Ho2Au (Pnma): calculated and measured properties

Volume: calculated: r2SCAN 25.45 Å³/atom | experiment: 25.34 Å³/atom (diffraction)